| Formula | Space group | System | Functional | Remark | Result | experiment |
|---|---|---|---|---|---|---|
| Cd$_2$Pb$_2$ZnSe$_5$ | R3m, #160 | lattice fixed to that of Cd$_2$Hg$_2$ZnSe$_5$ | PET-MAD-S 1.6 (machine-learned potential) | - | lowest zone-centre optic mode frequency (negative when imaginary) -40.16 cm^-1 | - |
| Au4H4SeS3 | Cm | -1.6% biaxial strain in the (100) plane | r2SCAN+D3(BJ) | - | maximum first-shell bond length around gold 2.420 Å | - |
| BeCd3Te4 | P3m1 | - | r2SCAN+D3(BJ)-ATM | - | V/N 32 Å^3/atom | - |
| Ga$_5$AlN$_4$P$_2$ | P3m1, #156 | - | r2SCAN | - | E$_f$ -0.5 eV per atom | - |
| Cs$_2$LiCdF$_6$ | I4/mmm, #139 | - | HSE06 | doubtful: it relaxed to a cell whose proportions differ from the given one's by over 8% | V/N 18 Å^3/atom | - |
| fluorine (F) | Fmmm, #69 | external pressure of 3 GPa | RS-DDH | - | calculated band gap E$_g$ 9.8 eV | - |
| In$_7$Sn$_3$ | C2/m, #12 | - | BEEF-vdW | - | E$_f$ 0.0 eV per atom | - |
| Y$_2$AsN | P4/mmm, #123 | - | vdW-DF2 | doubtful: the cell and its end members may not have kept one structure | formation energy referenced to the Fm$\bar{3}$m phases of YN and YAs 452.6 meV per atom | - |
| L12 Ni$_3$Sn | Pm$\bar{3}$m, #221 | (001) biaxial strain, ε$_∥$ = +3%, ε$_⊥$ = 0 | OFR2 | - | density of states within about 0.2 eV of the Fermi energy 0.718 states/eV per atom; average band velocity magnitude at E$_F$ 1.410 10⁵ m/s; strain energy per atom 26.21 meV per atom; mean in-plane stress σ$_∥$ (positive = tensile) 10.76 GPa | - |
| ZrSiC2 | P63mc | - | PBEsol | - | elastic stiffness coefficient c$_{13}$ 125.3 GPa; elastic stiffness coefficient c$_{33}$ 251.5 GPa; elastic stiffness coefficient c$_{44}$ 18.08 GPa; ν$_{VRH}$ 0.376; aggregate compressional wave velocity V$_P$ 7.070 km/s; shear sound speed (polycrystalline) 3.153 km/s | - |
| NbLiCu$_4$ | F$\bar{4}$3m, #216 | lattice fixed to that of NbPdCu$_4$ | HSE06 | - | calculated band gap E$_g$ 0.0 eV | - |
| LaNi2P2 | I4/mmm | - | v2-sregTM | - | calculated band gap E$_g$ 0.0 eV | band gap 0 eV (a metal, no gap) |
| MgHg2Zn2Te5 | I-4m2 | - | PBEsol | - | E$_f$ -0.4 eV per atom | - |
| TaZnGaMg | I$\bar{4}$m2, #119 | - | HSE06 | - | E$_f$ 0.2 eV per atom | - |
| ordered Hg$_{0.25}$Mg$_{0.75}$S | P$\bar{4}$m2, #115 | - | PBEsol | - | m$_e$* 0.23 m0 | - |
| YAuLi | Cm, #8 | - | r2SCAN+SOC | - | V/N 20 Å^3/atom | - |